* BaMgBiF (P4/nmm, No. 129): hybrid DFT (HSE06) calculated minimum direct band gap 1.503 eV, harmonic mean of the directional hole effective masses 0.378 m_0 [measured: band gap 0.9 eV (LaOAgS-type (1111) tetragonal, powder, diffuse reflectance)]
* W2CoPt4Cu (P4/mmm, No. 123), neutral W_{Cu}, 32-atom cell, chemical potentials of the pure elements: DFT (PBEsol) E_f -1.7 eV
* Y4Zn3Al (Pmmm), Hf substituting for Y (next to 2 Al and 6 Zn), 1 in 16: HSE12s density of states within about 0.4 eV of the Fermi energy 0.590 states/eV per atom
* ScNiAl (P-62m): MACE-MPA-0 (machine-learned potential) G_Hill 37.55 GPa, Young's modulus (Voigt–Reuss–Hill average) 100.1 GPa, second-order elastic constant C11 151.2 GPa, second-order elastic constant C12 60.55 GPa, second-order elastic constant C13 93.42 GPa, second-order elastic constant C33 105.2 GPa
* MgCd2Hg2S5 (Imm2, No. 44), (100) surface, d_slab = 6.2 Å: MACE-MPA-0 (machine-learned potential) surface energy σ 0.3 J/m2
* SnGe7SeTe7 (P1, No. 1), neutral Se_{Ge} (site 7 of 7), 32-atom cell, chemical potentials of the pure elements: PET-OMAD-S (machine-learned potential) E_f 0.8 eV
* NbCoP (Pnma): MACE-MPA-0 (machine-learned potential) enthalpy of formation -0.9 eV/atom
* Tl3CO3F (P6_3/m, No. 176): hybrid DFT (HSE06) calculated widest band gap in the vicinity of the Fermi level 3.505 eV, calculated energy separation between the highest filled and lowest empty states 3.505 eV
* TaMn4Rh (F-43m, No. 216), Ru_{Rh}, 1 in every 4 substituted: hybrid DFT (HSE06) (remark: doubtful: the average over energy may be far from the value at the Fermi level itself, and can even change the other way) density of states within about 0.4 eV of the Fermi energy 0.610 states/eV per atom
* FePdP (P4/nmm, No. 129), (100) surface, d_slab = 10.8 Å: r2SCAN+rVV10 net magnetic moment μ 0.7 μB/atom
* Cu2Cr3TaS8 (P2/m), Cd substituting for Cu, 1 in 4: DFT (PBEsol) (remark: not the ground state) energy of substitution -0.1 eV
* Hf5In3 (P63/mcm), neutral In vacancy, 32-atom cell: DFT (r2SCAN) average outward breathing displacement of the defect's nearest neighbours -0.069 Å, max. displacement of host atoms 0.334 Å